Simulation summary

thortveitite-type magnesium pyroarsenate / PBE0@PBE / calculated band-gap energy: 5.8 eV
alpha-PbO2-type tin dioxide (Pbcn) / HSEsol / calculated band-gap energy: 2.9 eV; vs experiment: SnO2 (Pbcn): band gap 3.74 eV (film, optical transmission)
monoclinic HfSnSi2O8 (P2), +1% biaxial strain in the (010) plane / DFT (PBE) / calculated band-gap energy: 3.2 eV
InGaS2 (P-6m2) / PBE0@PBE / calculated band-gap energy: 2.5 eV
c-hafnia / DFT-LDA / calculated band-gap energy: 3.6 eV; vs experiment: HfO2 (amorphous): band gap 5.7 eV (electron energy loss spectroscopy)
tetragonal sodium sulphide (P4_2/mnm) / PBE0@PBE / calculated band-gap energy: 3.6 eV
h-BN (P63/mmc), +1.6% uniaxial strain along [1-100] / HSE06@PBE / calculated band-gap energy: 4.7 eV; vs experiment: unstrained BN (hexagonal, P63/mmc): band gap 6.0 eV (direct)
orthorhombic NaH2OCl (Cmcm) / HSE06@PBE / calculated band-gap energy: 6.6 eV
monoclinic Sc4Ga3BN8 (Pm), at 3 GPa / HSE06 hybrid DFT / calculated band-gap energy: 3.0 eV
cubic YLu3Ni4Sb4 (P-43m), at 6 GPa / DFT (PBEsol) / calculated band-gap energy: 0.3 eV
orthorhombic Ru7Ni3 (Amm2), -0.8% biaxial strain in the (100) plane / DFT (PBEsol) / calculated band-gap energy: 0.0 eV
ScGe2SbTe5 (P3m1), -3% biaxial strain in the (0001) plane, other dimensions held / HSE06 hybrid DFT (remark: doubtful: the step to a band edge, which was taken from another method's bands, may not hold here) / calculated band-gap energy: 0.5 eV
diamond-cubic germanium / HSE06 hybrid DFT / calculated band-gap energy: 0.2 eV
trigonal ScCuTe2 (P3m1) / PBE+U / calculated band-gap energy: 0.4 eV
monoclinic Si5C3Ge2 (Cm), +3.6% uniaxial strain along [001] / DFT (PBEsol) / calculated band-gap energy: 0.0 eV
PbGeAs2 (R3m) / vdW-DF / calculated band-gap energy: 0.0 eV
monoclinic ordered Sc0.5In0.5N (Cm) / HSEsol / calculated band-gap energy: 2.4 eV
rhombohedral CdScAlO4 (R3m) / DFT (PBEsol) / calculated band-gap energy: 1.7 eV
rhombohedral Ru2CoPdSi8 (R-3m) / DFT (PBE) / calculated band-gap energy: 0.0 eV
tausonite (STO) / BLYP / calculated band-gap energy: 1.8 eV; vs experiment: band gap 3.2 eV (298 K)
tetragonal BaTiO3 (P4mm), -0.75% biaxial strain in the (100) plane / HSEsol / calculated band-gap energy: 3.3 eV; vs experiment: BaTiO3 (P4mm): band gap 3.2 eV (undoped)
tetragonal ordered Zr0.5Ti0.5O2 (P-4m2), at 4 GPa / HSE06 hybrid DFT / calculated band-gap energy: 4.0 eV; vs experiment: Zr0.5Ti0.5O2 (alloy, Pbcn) at ambient pressure: band gap 3.65 eV (diffuse reflectance at room temperature)
2H-SnS2 (P-3m1) / HSE06@PBE / calculated band-gap energy: 2.1 eV; vs experiment: band gap 2.22 eV (CdI2 type, single crystal, 300 K, indirect, allowed transitions, optical absorption)
tetragonal Ti2CS2 (I4/mmm), on the lattice of Hf2CS2 / r2SCAN+rVV10 / calculated band-gap energy: 0.0 eV
LuAgSe2 (P212121), +2.4% uniaxial strain along [100] / HSE06@PBE / calculated band-gap energy: 2.2 eV
tungsten disulfide, free-standing 2D crystal, +3% biaxial strain in its plane / HSE06 hybrid DFT / calculated band-gap energy: 1.9 eV
WZ aluminum arsenide / LAK / calculated band-gap energy: 2.4 eV; vs experiment: AlAs (F-43m): band gap 2.16 eV
orthorhombic In3P2As (C222), +1% uniaxial strain along [010] / AM05 (remark: doubtful: the gap is so narrow that the bands may be crossed or inverted) / calculated band-gap energy: 0.1 eV
luzonite-type In0.75Ga0.25As (P-43m), -4.5% uniaxial strain along [110] / DFT-LDA / calculated band-gap energy: 0.0 eV; vs experiment: unstrained In0.75Ga0.25As (alloy, F-43m): band gap 0.57 eV (13 K, photoluminescence)
tetragonal SrPbNb2O6 (P4/mmm), -1% uniaxial strain along [001] / DFT (PBEsol) / calculated band-gap energy: 0.0 eV
tetragonal K2AuInI6 (P4/mmm), at 2 GPa / DFT (PBE) / calculated band-gap energy: 0.0 eV
α-Al2O3 (R-3c), -1.2% biaxial strain in the (0001) plane / HSE06@PBE / calculated band-gap energy: 8.0 eV; vs experiment: unstrained Al2O3 (α, R-3c): band gap 8.8 eV (direct)